wurtzite ZnTe [P6₃mc]; GW (G0W0 from r2SCAN); theoretical energy gap 2.5 eV; vs lab value: ZnTe (P63mc): band gap 2.3 eV (nanostructure, micro-photoluminescence of single nanowires at room temperature)
Tl₄SiO₄ [I4₁/a]; r²SCAN; theoretical energy gap 2.6 eV
CuHgTaTe₄ [I4̄]; HSE06 with spin-orbit coupling; theoretical energy gap 0.0 eV
Lu₂CBr₂ [R3̄m]; HSE; theoretical energy gap 1.6 eV
Cs₂ScGaBr₆ [Fm3̄m]; r2SCAN+rVV10; theoretical energy gap 2.6 eV
CsTeSe [Cm]; HSE; theoretical energy gap 2.1 eV
BaNb2O6 [R3m]; DD-r2SCANH with spin-orbit coupling; theoretical energy gap 5.3 eV; vs lab value: BaNb2O6 (C2221): band gap 3.77 eV (powder, diffuse reflectance)
Ga₂S₃ [Cmc2₁]; HSE; theoretical energy gap 1.8 eV; vs lab value: Ga2S3 (Cc): band gap 3.2 eV
Na2Ca5I12 [C2/m]; DD-r2SCANH with spin-orbit coupling; theoretical energy gap 5.8 eV
Sr₄Ge₄SeS₇ [P2₁]; HSE; theoretical energy gap 2.1 eV
Ge₂TeI₂ [R3̄m]; HSE06+D3; theoretical energy gap 1.5 eV
NaAsSeS [Cc]; DD-RSH-CAM with spin-orbit coupling; theoretical energy gap 1.8 eV
K₂TiBr₆ [Fm3̄m]; HSE; theoretical energy gap 2.5 eV
CClOF3 [Cm]; HSE; theoretical energy gap 5.2 eV
BaTe₂O₆ [P312]; HSE; theoretical energy gap 3.3 eV
CuTe [Cmcm]; r²SCAN; theoretical energy gap 0.0 eV